Calculated properties

formula	symmetry	system	theory	remark	result	measured
rock-salt MgO	-	-	GLLB-SC	-	calculated band gap 7.92 eV	band gap = 7.8 eV (rock-salt, approximate)
Li2MgMn3O8	R-3m, #166	H_i⁰, simulation box of 28 atoms	DFT (PBE)	-	maximum displacement of a host atom from its unrelaxed position 0.968 Å	-
LuFeAlO4	Cm, #8	-	DFT (PBE)	-	highest spin magnetic moment among all atomic sites 3.543 μB	-
TaAl3	-	(100) slab, thickness ≈ 8 Å	DFT (PBE)	-	near-Fermi-level density of states (DOS, window half-width ≈ 0.2 eV) 0.524 states/eV per atom	-
ScPO4	I-4	-	r2SCAN meta-GGA	-	formation energy -3.02 eV per atom	-
VMnP	P4/nmm, #129	-	WC	-	net spin moment 0.33 Bohr magnetons per atom	-
CuO	P4_2/mmc, #131	(101) slab, thickness t = 7.7 Å	DFT (PBE)	-	WF 5.39 eV	CuO (C2/c): work function = 5.34 eV (photoemission)
β-Ga2O3	-	(100) slab, thickness t = 18.2 Å	PBE+D4	-	electron affinity (EA) 5.16 eV	electron affinity = 4 eV (single crystal, (100) face, photoemission spectroscopy)
PbCdSeTe	R3m	(11-20) surface, 8.5 Å film	DFT (PBEsol)	-	electron affinity (EA) 3.97 eV	-
3R-GaSe	-	Br_Se (site 2 of 2), 12.5% Br-doped, under -1.5% (0001) epitaxial strain	PBE+D3(BJ)	-	unit-cell parameter a 3.717 Å; lattice constant c 24.06 Å; average of the 3 shortest interatomic distances from the doping site 2.702 Å; ΔV/V (per-atom volumes) 0.015 %	-
CsVBr3	P63/mmc	(11-20) surface, 14.9 Å film	DFT (PBE)	not the ground state	highest spin magnetic moment among all atomic sites 2.719 μB	-
Mo4SeS3Te4	-	W_Mo (next to 2 S, 1 Se and 3 Te) in a sheet, 1/16 substitution	DFT-LDA	doubtful: it includes the strain energy of another functional's geometry	substitutional energy 0.52 eV	-
NaFeAs	P4/nmm, #129	(100) slab, thickness t = 3.9 Å	DFT (PBE)	-	mean NN distance 2.567 Å; film thickness (nucleus to nucleus) 2.442 Å; closest atom–atom distance 2.369 Å	-
In6Te3Se2S	Cm, #8	two-dimensional (2D) nanosheet, 2L	HSE06 hybrid DFT	doubtful	valence band maximum below the vacuum level 5.49 eV	-
TiSiC2	P3m1, #156	In_Si (site 2 of 3), 1/9 substitution	DFT (PBEsol)	-	substitutional energy 3.32 eV	-
In2AlN2P	Cm	-	DFT (PBEsol)	-	formation energy -0.27 eV per atom	-
CdFeO2	R-3m	N substituting for O, 25% N	r2SCAN meta-GGA	-	near-Fermi-level density of states (DOS, window half-width ≈ 0.4 eV) 0.474 states/eV per atom; spin polarization around the Fermi energy -79.50 %; total magnetic moment per cell 9.019 μB; highest spin magnetic moment among all atomic sites 3.941 μB	-
Pb3ZrTi2O9	Cmm2, #35	Zr_Ti⁰, 30-atom supercell, referenced to the pure elements	r2SCAN meta-GGA	-	defect formation enthalpy ΔHf -0.57 eV	-
Cd2Zn3S4Se	R3m	-	PET-MAD-S 1.6 (machine-learned potential)	-	V/N 22.4 Å^3/atom	-
2H-MoTe2	P6_3/mmc, #194	two-dimensional (2D) nanosheet, 4L	optB88-vdW	-	electron affinity (EA) 4.11 eV	MoTe2 (P63/mmc): electron affinity = 4.14 eV (film, 5.6 nm, UPS valence edge combined with the Tauc gap)
PbSnSSe	R3m	(11-20) surface, 4.3 Å film	HSE03	-	calculated minimum direct band gap 1.936 eV	-
Mg4P2Se	P4/mmm	Te substituting for Se, 1 in 4	DFT (PBEsol)	doubtful: it includes the strain energy of another functional's geometry	substitutional energy 1.48 eV	-
SnSiGe4C6	Cm, #8	-	DFT (PBEsol)	-	V/N 12.4 Å^3/atom	-
ZrTe2	P-3m1, #164	-	DFT-LDA	-	V/N 27.7 Å^3/atom	-